Calculated properties

PBE run on SnLa2CaO6 in No. 148, bismuth on the tin site, 1 in 4 finished: a-axis length = 6.048 angstrom, unit-cell parameter c = 14.60 angstrom, average distance from the dopant site to its 6 nearest neighbors = 2.234 angstrom, relative change in volume per atom = 2.751 %
PBE+D3(BJ) run on Ga2SeS in P63mc, under -1.5% of biaxial strain in the (0001) plane finished: a-axis length = 3.625 angstrom, unit-cell parameter c = 15.86 angstrom
r2SCAN run on GaBPAs in No. 160, sulfur on the arsenic site, 1 in 7 finished: a-axis length = 3.567 angstrom, unit-cell parameter c = 18.16 angstrom, average distance from the dopant site to its 4 nearest neighbors = 2.240 angstrom, relative change in volume per atom = -1.729 %
r2SCAN run on hP12-WB2 finished: a-axis length = 3.013 angstrom, unit-cell parameter c = 13.97 angstrom [experiment: a = 2.981 Å (powder, 300 K, X-ray diffraction)]
PBE+D3(BJ) run on ZrHf2S2Se4 in No. 156, antimony on the selenium site (site 3 of 4), 1 in 16 finished: a-axis length = 3.675 angstrom, unit-cell parameter c = 18.01 angstrom, average distance from the dopant site to its 3 nearest neighbors = 2.913 angstrom, relative change in volume per atom = 0.068 %
PBEsol run on ordered Ge0.5Si2.5N4 in No. 6, carbon on the nitrogen site (site 2 of 8), 6.25% C finished: a-axis length = 7.750 angstrom, cell parameter along the b axis = 2.934 angstrom, unit-cell parameter c = 7.767 angstrom, average distance from the dopant site to its 3 nearest neighbors = 1.813 angstrom, relative change in volume per atom = 1.462 %
PBEsol run on Al4NiIr2Ru in No. 166, iron on the aluminum site (next to 4 Ir, 1 Ni and 3 Ru), 3.57% Fe finished: a-axis length = 4.188 angstrom, unit-cell parameter c = 20.45 angstrom, average distance from the dopant site to its 8 nearest neighbors = 2.570 angstrom, relative change in volume per atom = -0.063 %
PBE run on Al4W in No. 87, molybdenum on the tungsten site, 1 in 5 finished: a-axis length = 6.568 angstrom, unit-cell parameter c = 3.573 angstrom, average distance from the dopant site to its 12 nearest neighbors = 2.789 angstrom, relative change in volume per atom = -0.033 %
PBEsol run on CrB-type NbB, selenium on the boron site, 1 in 14 finished: a-axis length = 3.313 angstrom, cell parameter along the b axis = 8.744 angstrom, unit-cell parameter c = 3.197 angstrom, average distance from the dopant site to its 2 nearest neighbors = 2.215 angstrom, relative change in volume per atom = 3.160 %
PBE run on NbYBe2SiGe in No. 156, antimony on the silicon site, 25% Sb finished: a-axis length = 3.822 angstrom, unit-cell parameter c = 7.479 angstrom, average distance from the dopant site to its 3 nearest neighbors = 2.335 angstrom, relative change in volume per atom = 2.947 %
PBEsol run on NbTiSi2 in No. 71, under +0.5% of biaxial strain in the (001) plane (on the ordered crystal's own axes) finished: a-axis length = 3.554 angstrom, cell parameter along the b axis = 4.497 angstrom, unit-cell parameter c = 7.467 angstrom
LDA run on Sc2YN3 in No. 164, titanium on the scandium site, 1 in 8 finished: a-axis length = 3.208 angstrom, unit-cell parameter c = 7.873 angstrom, average distance from the dopant site to its 6 nearest neighbors = 2.166 angstrom, relative change in volume per atom = -1.906 %
rev-vdW-DF2 run on ordered MoS0.25Se1.75 in No. 6, antimony on the selenium site (site 5 of 7), 1 in 14 finished: a-axis length = 5.699 angstrom, cell parameter along the b axis = 3.291 angstrom, unit-cell parameter c = 13.04 angstrom, average distance from the dopant site to its 3 nearest neighbors = 2.783 angstrom, relative change in volume per atom = 1.067 %
rev-vdW-DF2 run on ordered W0.5Mo0.5STe in No. 187 finished: a-axis length = 3.335 angstrom, unit-cell parameter c = 13.29 angstrom
r2SCAN run on In2PO5 in P-1 finished: a-axis length = 5.263 angstrom, cell parameter along the b axis = 6.374 angstrom, unit-cell parameter c = 6.832 angstrom, density ρ = 5.629 g/cm3, ⟨dNN⟩ = 1.765 angstrom, mean interatomic distance between indium and its 5 nearest neighbouring atoms = 2.246 angstrom [experiment: a = 5.22, b = 6.322, c = 6.789 Å (crystal structure determination, on the paper's own axes)]
PBE run on AlGa3In2N6 in No. 8 finished: a-axis length = 12.28 angstrom, cell parameter along the b axis = 3.305 angstrom, unit-cell parameter c = 7.861 angstrom
LDA run on In6PAs5 in No. 3 finished: a-axis length = 6.010 angstrom, cell parameter along the b axis = 6.019 angstrom, unit-cell parameter c = 9.463 angstrom
PBE run on ordered Mg0.25Cd0.25Zn0.5S in No. 160, aluminum on the zinc site (site 2 of 2), 1 in 8 finished: a-axis length = 3.987 angstrom, unit-cell parameter c = 39.30 angstrom, average distance from the dopant site to its 4 nearest neighbors = 2.337 angstrom, relative change in volume per atom = 1.281 %
PBEsol run on ordered Mg0.2Zn0.8S0.2Se0.8 in No. 160, lithium on the zinc site (site 2 of 4), 1 in 12 finished: a-axis length = 3.983 angstrom, unit-cell parameter c = 49.07 angstrom, average distance from the dopant site to its 4 nearest neighbors = 2.480 angstrom, relative change in volume per atom = 0.324 %
PBEsol run on Ga2NAs in No. 160 finished: a-axis length = 3.582 angstrom, unit-cell parameter c = 18.38 angstrom, density ρ = 5.572 g/cm3, ⟨dNN⟩ = 2.097 angstrom, shortest interatomic contact = 1.938 angstrom
PBEsol run on HfSSe, antimony on the selenium site in a sheet, 1 in 12 finished: a-axis length = 3.641 angstrom, thickness t measured between outermost atomic centres = 3.396 angstrom, average distance from the dopant site to its 3 nearest neighbors = 2.924 angstrom, change in the in-plane area per atom = -0.770 %
PBEsol run on Al4CuNi3 in No. 123, palladium on the nickel site (site 2 of 3), 1 in 12 finished: a-axis length = 4.085 angstrom, unit-cell parameter c = 5.825 angstrom, average distance from the dopant site to its 8 nearest neighbors = 2.580 angstrom, relative change in volume per atom = 1.349 %
r2SCAN run on LuOs3B2 in P6/mmm, Ru substituting for Os, 1 in 18 finished: a-axis length = 5.487 angstrom, unit-cell parameter c = 3.012 angstrom, average distance from the dopant site to its 4 nearest neighbors = 2.180 angstrom, relative change in volume per atom = -0.101 %
PBEsol run on orthorhombic perovskite ZrSrO3 in No. 62 finished: a-axis length = 5.821 angstrom, cell parameter along the b axis = 8.172 angstrom, unit-cell parameter c = 5.766 angstrom, density ρ = 5.493 g/cm3, ⟨dNN⟩ = 2.176 angstrom, shortest interatomic contact = 2.094 angstrom [experiment: a = 4.1 Å (perovskite, on the paper's own axes), density 5.48 g/cm³]
PBEsol run on AlGaNP in No. 156, lead on the gallium site, 1 in 9 finished: a-axis length = 3.535 angstrom, unit-cell parameter c = 5.872 angstrom, average distance from the dopant site to its 4 nearest neighbors = 2.565 angstrom, relative change in volume per atom = 2.983 %
PBEsol run on Al2Ga3InN6 in No. 156, manganese on the aluminum site (site 2 of 2), 1 in 6 finished: a-axis length = 3.227 angstrom, unit-cell parameter c = 15.66 angstrom, average distance from the dopant site to its 4 nearest neighbors = 1.993 angstrom, relative change in volume per atom = 0.515 %
PBEsol run on SrBaPI in No. 160 finished: a-axis length = 4.575 angstrom, unit-cell parameter c = 23.94 angstrom
r2SCAN run on Al2GaAs3 in No. 8 finished: a-axis length = 6.948 angstrom, cell parameter along the b axis = 12.04 angstrom, unit-cell parameter c = 4.013 angstrom
r2SCAN run on RuNiSi2 in Pmn21, Al substituting for Si (site 2 of 2), 12.5% Al finished: a-axis length = 3.029 angstrom, cell parameter along the b axis = 5.488 angstrom, unit-cell parameter c = 6.197 angstrom, average distance from the dopant site to its 8 nearest neighbors = 2.506 angstrom, relative change in volume per atom = 0.952 %
r2SCAN run on Nb2CN in No. 166, titanium on the niobium site, 7.14% Ti finished: a-axis length = 3.141 angstrom, unit-cell parameter c = 15.43 angstrom, average distance from the dopant site to its 6 nearest neighbors = 2.189 angstrom, relative change in volume per atom = -0.816 %
PBEsol run on ordered Sn0.2Si0.8C in No. 160 finished: a-axis length = 3.175 angstrom, unit-cell parameter c = 39.19 angstrom
PBE+D3(BJ) run on TiSSe in No. 156 finished: a-axis length = 3.415 angstrom, unit-cell parameter c = 5.737 angstrom